DFT results

Compound  Symmetry  Case  Method  Remark  Result  measured
Sr₃ZnIn(001) surface  No. 63  8.5-Å-thick slab  DFT-HSE06  doubtful: it includes the strain energy of another functional's geometry  γ_surf 0.5 J m-2  -
AgCu3  P4/mmm  -  optB86b-vdW  -  density of states within about 0.4 eV of the Fermi energy 0.288 states/eV per atom  -
CoAlCl₆  -  sheet  DFT-r2SCAN  -  valence band maximum below the vacuum level 7.5 eV  -
W2Co2Cu3Ni  Fmmm  -  DFT-r2SCAN  -  E_form 0.4 eV atom⁻¹  -
BaSrSn₂Se₄  No. 10  -  DFT-PBEsol  -  lattice constant a 7.577 Å; cell length b 4.370 Å; lattice parameter c 7.610 Å  -
Y6N5F  C2/m  (010) surface, 5.2 Å film  r2SCAN+SOC  -  workfunction 2.7 eV  -
Pd₈SnSb₂  No. 12  -  PET-MAD-S 1.6 (machine-learned potential)  -  Voigt–Reuss–Hill shear modulus 32.31 GPa; aggregate Young's modulus Y (VRH) 89.48 GPa; isotropic Poisson ratio (VRH) 0.385; isotropic aggregate V_P 3.975 km/s; transverse sound velocity v_t of the polycrystalline aggregate 1.720 km/s; Debye temperature (elastic) 226.0 K  -
skippenite (Bi2Se2Te)  R-3m  Lu substituting for Bi, 7.14% Lu  HSE06+D3  -  theoretical largest energy gap near the Fermi level 1.607 eV; theoretical E_gap (HOMO-LUMO) 1.607 eV  undoped Bi2Se2Te (alloy, R-3m): band gap = 0.25 eV (ARPES at 10-80 K)